{"compound": "Bi1 In1 Pt2 Ti2", "space_group": "Fdd2, orthorhombic", "system": "Ir_Pt defect, 1 of 8 replaced", "method": "HSE06", "calculated widest band gap in the vicinity of the Fermi level [eV]": 1.023, "calculated gap between the highest occupied and lowest unoccupied levels [eV]": 0.000}
{"compound": "Au3 Ge4 La2 Ni1", "space_group": "P-4m2, tetragonal", "system": "V_Ge⁰ defect (site 2 of 3), 30-atom supercell, elemental reference states", "method": "HSE06", "remark": "doubtful: it includes the strain energy of another functional's geometry", "energy of formation [eV]": 0.47}
{"compound": "Au3 In1 Sc2", "space_group": "P-3m1, trigonal", "system": "V_Au⁰ defect (next to 6 Au, 3 In and 5 Sc), 36 atoms/cell", "method": "r2SCAN+SOC", "electronic density of states near the Fermi level (within about 0.4 eV) [states/eV per atom]": 0.490}
{"compound": "(010)-oriented Fr2 Te3 Zn2 surface", "space_group": "C2/m, monoclinic", "system": "slab thickness = 11.2 Å", "method": "mBEEF", "remark": "doubtful: it includes the strain energy of another functional's geometry", "surface energy [J/m²]": 0.11}
{"compound": "Bi2 F12 Zn1", "system": "O_F defect (site 2 of 6) in a sheet, dopant: O, 2.78%", "method": "r2SCAN", "total magnetic moment per cell [μB]": 1, "maximum local spin moment [μB]": 0.896}
{"compound": "(100)-oriented Cd1 Te3 Zn2 surface", "space_group": "Cmc2_1, orthorhombic", "system": "slab thickness = 13.1 Å", "method": "LDA", "calculated direct band gap [eV]": 1.509}
{"compound": "(11-20)-oriented Cr1 Rb1 Se2 surface", "space_group": "R3m, rhombohedral", "system": "slab thickness = 7.6 Å", "method": "HSE06", "net spin moment [Bohr magnetons per atom]": 0.75}
{"compound": "As1 Sb3 Sn2 Zn2", "space_group": "C2, monoclinic", "system": "Si_Sn defect, 1 of 8 replaced", "method": "r2SCAN", "unit-cell edge length a [Å]": 13.76, "b [Å]": 6.183, "length of lattice vector c [Å]": 6.172, "average distance from the dopant site to its 4 nearest neighbors [Å]": 2.574, "lattice volume change on a per-atom basis [%]": -1.750}
{"compound": "C5 Ta1 Ti5", "space_group": "P-1, triclinic", "system": "O_i⁰ defect, 33 atoms/cell", "method": "r2SCAN", "electronic density of states near the Fermi level (within about 0.4 eV) [states/eV per atom]": 0.311}
{"compound": "Zr2MoGe2", "space_group": "P4/mbm", "method": "v2-sregTM", "electronic density of states near the Fermi level (within about 0.4 eV) [states/eV per atom]": 0.379}
{"compound": "Ni2 Si3", "space_group": "P6_3/mmc, hexagonal", "system": "V_Si⁰ defect (6-fold site), 40 atoms/cell", "method": "HSE06", "electronic density of states near the Fermi level (within about 0.4 eV) [states/eV per atom]": 0.266}
{"compound": "Al2 Ga1 In3 P6", "space_group": "C222, orthorhombic", "method": "PBEsol", "average volume per atom [A^3/atom]": 22.7}
{"compound": "(010)-oriented Ag1 Ca1 Sr1 surface", "space_group": "C2/m, monoclinic", "system": "slab thickness = 8.7 Å", "method": "r2SCAN+D3(BJ)", "electronic density of states near the Fermi level (within about 0.2 eV) [states/eV per atom]": 0.791}
{"compound": "α-CuI2O6", "system": "Mn_Cu defect, 1 of 4 replaced", "method": "HSE06", "remark": "doubtful", "calculated widest band gap in the vicinity of the Fermi level [eV]": 2.155}
{"compound": "(101)-oriented Ag1 Al8 surface", "space_group": "I4/mmm, tetragonal", "system": "slab thickness = 10.9 Å", "method": "r2SCAN", "mean nearest-neighbour distance [Å]": 2.767, "separation of the film's two opposite outermost atomic planes [Å]": 9.515, "shortest nearest-neighbor distance [Å]": 2.748}
{"compound": "scheelite-type yttrium orthovanadate", "system": "S_O defect, 1 of 16 replaced", "method": "HSE06", "unit-cell edge length a [Å]": 5.090, "length of lattice vector c [Å]": 11.42, "mean nearest-neighbor distance dNN of the dopant site [Å]": 2.133, "lattice volume change on a per-atom basis [%]": 4.918}
{"compound": "Cu3AsS4", "space_group": "I-42m", "system": "Ga substituting for As, 1 in 5", "method": "r2SCAN+SOC", "electronic density of states near the Fermi level (within about 0.4 eV) [states/eV per atom]": 0.357}
{"compound": "Hf14 Ir19 Pd2 Sc14", "space_group": "P-1, triclinic", "system": "middle pair", "method": "SevenNet-0 (machine-learned potential)", "remark": "doubtful: the cells may differ in a second way, such as a distortion that only some of them made, so their differences needn't come from the stated change", "defect–defect interaction energy (negative if attractive) [eV]": 0.021}
{"compound": "TiO2(B)", "space_group": "C2/m", "method": "HSE06", "unit-cell edge length a [Å]": 12.14, "b [Å]": 3.724, "length of lattice vector c [Å]": 6.531, "measured": "a = 12.197, b = 3.754, c = 6.535 Å (on the paper's own axes)"}
{"compound": "Ag3 Pt2", "space_group": "P2/m, monoclinic", "method": "TM", "electronic density of states near the Fermi level (within about 0.4 eV) [states/eV per atom]": 0.486}
{"compound": "(010)-oriented Cu1 Ir2 Si3 Sr2 surface", "space_group": "Amm2, orthorhombic", "system": "slab thickness = 10.5 Å", "method": "PBEsol", "work function [eV]": 3.61}
{"compound": "(001)-oriented lead(IV) sulfide surface", "space_group": "Pa-3, cubic", "system": "slab thickness = 10.3 Å", "method": "r2SCAN+SOC", "electron affinity [eV]": 3.51}
{"compound": "Hg2 S3 Se3 Zn4", "space_group": "P1, triclinic", "system": "Cd_Zn defect (site 2 of 4), 1 of 8 replaced", "method": "PBEsol", "calculated widest band gap in the vicinity of the Fermi level [eV]": 0.404, "calculated gap between the highest occupied and lowest unoccupied levels [eV]": 0.404}
{"compound": "Ca3 N3 V1", "space_group": "Cmcm, orthorhombic", "system": "Cr_V defect, 1 of 4 replaced", "method": "r2SCAN+rVV10", "total magnetic moment per cell [μB]": 1, "maximum local spin moment [μB]": 0.763}
{"compound": "Sr2NbO4", "space_group": "I4/mmm", "system": "(100) surface, 4.0 Å film", "method": "PBEsol", "surface energy [J/m²]": 0.89}
{"compound": "S2 Sc3 Se1", "space_group": "Immm, orthorhombic", "method": "MGGAC", "calculated E_gap [eV]": 0.00}
{"compound": "Ag3Cu4", "space_group": "I4/mmm", "system": "(100) surface, 5.7 Å film", "method": "r2SCAN", "remark": "doubtful: the cells may differ in a second way, such as a distortion that only some of them made, so their differences needn't come from the stated change", "separation of the film's two opposite outermost atomic planes [Å]": 5.012}
{"compound": "Ge1 Ni1 Pd1", "space_group": "P-62m, hexagonal", "method": "HSE12s", "electronic density of states near the Fermi level (within about 0.2 eV) [states/eV per atom]": 0.207}
{"compound": "Sn1 Ti1 V2", "space_group": "P4_2/mmc, tetragonal", "system": "Nb_Ti defect, dopant: Nb, 12.5%", "method": "LDA", "remark": "doubtful: the cells may differ in a second way, such as a distortion that only some of them made, so their differences needn't come from the stated change", "electronic density of states near the Fermi level (within about 0.4 eV) [states/eV per atom]": 1.413}
{"compound": "B2 Co1 Mo2", "space_group": "Immm, orthorhombic", "method": "MS-PBEl", "electronic density of states near the Fermi level (within about 0.2 eV) [states/eV per atom]": 0.530}
{"compound": "(010)-oriented Al1 In1 N2 surface", "space_group": "Pna2_1, orthorhombic", "system": "slab thickness = 16.6 Å", "method": "PET-OMAD-S (machine-learned potential)", "surface energy [J/m²]": 1.83}
{"compound": "(100)-oriented Ba1 Ge3 Rh1 surface", "space_group": "I4mm, tetragonal", "system": "slab thickness = 9.0 Å", "method": "HSE06", "remark": "doubtful: it includes the strain energy of another functional's geometry", "surface energy [J/m²]": 0.86}